Computed values

Task: estimate the HSE06 result for Ba3SiO in Pm-3m.
Answer: volume 31 Å³ per atom

Q: What does SevenNet-0 (machine-learned potential) give for Mo2Co in I4/mcm (-2.25% [110] uniaxial strain)?
A: The energy relative to the unstrained cell is 2.172 meV/atom and the uniaxial stress, positive in tension is -2.279 GPa.

Q: What does r²SCAN give for W3Cr2 in P4/mmm?
A: The lattice constant a is 3.047 Å, the lattice constant c is 15.24 Å, the density is 15.38 g/cm³ and the mean distance to the nearest neighbour is 2.628 Å.

Task: estimate the HSE06+D3(BJ) result for Ti3SSe5 in Cm.
Answer: calculated band gap 0.0 eV

Task: estimate the PBEsol result for Ca3La6BC2Sn3 in C2/m.
Answer: volume 27 Å³ per atom

Task: estimate the BEEF-vdW result for BaAg2 in Cmmm.
Answer: density of states within about 0.4 eV of the Fermi level 0.444 states/eV per atom

Task: estimate the HSEsol result for Ca2Ni2O5 in P4/mmm ((110) in-plane biaxial strain of +3.6%) (remark: doubtful).
Answer: calculated band gap 0.7 eV

Q: What does r²SCAN give for CsRb3Gd4O8 in R-3m (remark: without LO-TO splitting)?
A: The highest zone-center phonon frequency is 496 cm⁻¹.

Q: What does HSE06+D3 give for C3H9ClSn in P21/m (at 1 GPa) (remark: doubtful)?
A: The hole mass (harmonic mean over directions) is 2.761 m_e.

Q: What does r²SCAN give for ordered Sr0.5Ca0.5P2 in C2?
A: The mean distance from the P site to its first shell of neighbours is 2.162 Å.

Q: What does HSE06@PBE give for ordered Sn0.625Ge0.375O in P4mm (under biaxial strain of +1.5% in the (001) plane, other dimensions fixed)?
A: The calculated smallest direct gap is 1.288 eV.

Q: What does rSCAN give for K2MgC2O6 in R-3m (remark: doubtful)?
A: The hole mass (harmonic mean over directions) is 1.764 m_e.

Task: estimate the HSE06 result for La4ZnAg2In in R-3m (remark: doubtful: it includes the strain energy of another functional's geometry).
Answer: formation energy -0.4 eV per atom

Q: What does MACE-MPA-0 (machine-learned potential) give for Ti2NiCd5 in I4/mmm?
A: The formation energy is 0.0 eV per atom.

As measured, Zn (P63/mmc) has a volume of 15.21 Å³/atom (diffraction).
Task: estimate the BLYP result for hcp zinc.
Answer: volume 15 Å³ per atom

Q: What does r²SCAN give for ZnCdTaN3 in Cm?
A: The median energy of the optical transitions is 6.252 eV.